Compound, Symmetry, Case, measured, Method, Remark, Result
TiV3C3, R3m, +3% biaxial strain in the (0001) plane, -, r2SCAN meta-GGA, -, lattice constant a 3.060 Å; lattice constant c 27.46 Å; density 5.297 g/cm³; mean distance to the nearest neighbour 2.055 Å; shortest distance from V to its first shell of neighbours 1.982 Å; longest distance from V to its first shell of neighbours 2.184 Å
post-perovskite Fe2O3, -, -2.4% biaxial strain parallel to (001), unstrained Fe2O3 (R-3c): volume 10.06 Å³/atom (diffraction), rigid-ion Morse (force field), -, volume 9 Å³ per atom
In2C3N6, C2/m, -, -, DFT (PBEsol), -, calculated smallest direct gap 1.561 eV
AgCu2PS4, I-42m, -, -, N12, -, elastic constant C33 91.99 GPa; elastic constant C44 36.90 GPa; Poisson's ratio (Hill average) 0.336; longitudinal speed of sound in a polycrystal 5.014 km/s; transverse speed of sound in a polycrystal 2.493 km/s; elastic Debye temperature 317.4 K
Zr2FeAl3, R-3m, spins up-up-down-down, -, DFT-LDA, -, net moment 0.0 μB per atom
MgHg2ZnTe4, R3m, -, -, PET-MAD-S 1.6 (machine-learned potential), without LO-TO splitting, top optical phonon 209 cm⁻¹
Te3As4, R-3m, "uniaxial ε_[0001] = +3%, ε⊥ = 0", -, r2SCAN+D3(BJ), -, mean distance to the nearest neighbour 2.769 Å; shortest distance from As to its first shell of neighbours 2.597 Å; longest distance from As to its first shell of neighbours 2.969 Å
rutile MgF2, -, "+3% biaxial strain parallel to (110), zero out-of-plane strain", unstrained MgF2 (P42/mnm): refractive index 1.38 (approximate), G0W0+BSE, -, binding energy of the lowest direct exciton 1.661 eV; energy of the lowest bright exciton 9.611 eV; refractive index at 589 nm with excitons 1.379
ScTi4Ga5, P4/mmm, -, -, r2SCAN meta-GGA, -, net moment 0.0 μB per atom
Sr2MgSO6, Fm-3m, -, -, DFT (PBEsol), -, Poisson's ratio (Hill average) 0.222; longitudinal speed of sound in a polycrystal 7.492 km/s; transverse speed of sound in a polycrystal 4.480 km/s; elastic Debye temperature 672.0 K
cubic perovskite SrNbO3, Pm-3m, -1% biaxial strain in the (001) plane, unstrained SrNbO3 (Pnma): volume 13.07 Å³/atom (diffraction), MACE-MPA-0 (machine-learned potential), -, volume 13 Å³ per atom
FeAgCu2, I-4m2, -, -, HSEsol, -, calculated band gap 0.0 eV
MnCo2Ni, I-4m2, -, -, r2SCAN meta-GGA, -, net moment 2.0 μB per atom
L11 PtCu, R-3m, "-1.5% uniaxial strain along [11-20], other dimensions held", -, DFT (PBEsol), -, calculated band gap 0.0 eV
Mg2SnO4, C2/m, "uniaxial ε_[100] = +1.5%, ε⊥ = 0", -, r2SCAN meta-GGA, -, mean electron mass 0.32 electron masses
AsCl5, P6_3/mmc, lattice fixed to that of SbCl5, -, r2SCAN+D3(BJ), -, mean electron mass 0.61 electron masses
GdPdGa, P-62m, -, -, r2SCAN meta-GGA, -, lowest optical phonon at the zone centre (negative if imaginary) 75.62 cm⁻¹
211 MAX phase Ti2AlC, -, "+4.5% biaxial strain parallel to (10-10), zero out-of-plane strain", -, HSE03, -, "density of states within about 0.2 eV of the Fermi level 0.268 states/eV per atom; energy relative to the unstrained cell 58.92 meV/atom; mean in-plane stress, positive in tension 13.62 GPa"
NbCo, P2/m, -, -, BEEF-vdW, -, density of states within about 0.2 eV of the Fermi level 1.194 states/eV per atom
Ca7Bi3O2, I4/mmm, "+2.4% biaxial strain in the (001) plane, other dimensions held", -, HSE06 hybrid DFT, -, calculated band gap 0.0 eV
Ba2InSbO6, P4/mmm, -, -, HSE12s, -, calculated smallest direct gap 2.846 eV
LiIn5S4Se4, P-42m, -, -, HSE06 hybrid DFT, -, calculated band gap 2.1 eV
MgAl2O4, R3m, -3.6% axial strain in the [11-20] direction, -, HSEsol, -, mean electron mass 0.43 electron masses
ordered Ba0.25Sr0.75O, Cmmm, -, -, HSE06 hybrid DFT, -, calculated smallest direct gap 4.187 eV